Computed values

Compound & Space group & measured & Functional & Volume per atom [Å3/atom] \\
\hline
Zr8C7N & Fm-3m & - & PBE & 13.0 \\
beta-cobalt aluminide & - & - & r²SCAN & 11.3 \\
Sn3Ge3Se3TeS2 & Amm2 & - & PET-OMAD-S (machine-learned potential) & 24.1 \\
beta-Si3N4 & P63/m & volume = 10.40 Å³/atom (295 K, diffraction) & SevenNet-l3i5 (machine-learned potential) & 10.6 \\
ZrHf5C6 (zirconium hafnium carbide) & C2/m & - & PBEsol & 12.4 \\
wurtzite InP & P63mc & InP (F-43m): volume = 25.27 Å³/atom (diffraction) & PBE & 26.4 \\
Si2CGe & R3m & - & SevenNet-l3i5 (machine-learned potential) & 15.1 \\
SiGe5N8 & I-4 & - & PBEsol & 11.0 \\
ζ-Nb4C3 & - & - & PET-OMat-S (machine-learned potential) & 12.7 \\
EuZn2P2 (europium zinc phosphide) & P-3m1 & - & PBEsol & 18.8 \\
ordered SnS1.5Se0.5 & Cm & - & PET-MAD-S 1.6+D3(BJ) (machine-learned potential) & 23.7 \\
face-centered cubic platinum & - & volume = 15.09 Å³/atom (diffraction) & PW91 & 15.7 \\
AgInBi intermetallic & Imm2 & - & PET-OMat-S (machine-learned potential) & 25.6 \\
TaNSe & P4/nmm & - & r²SCAN & 13.9 \\
Ti2Pd3 intermetallic & Cmcm & volume = 15.33 Å³/atom (diffraction) & EAM (force field) & 16.3 \\
ordered Sn0.5Si0.5O2 & P21/c & - & PET-MAD-S 1.6 (machine-learned potential) & 9.8 \\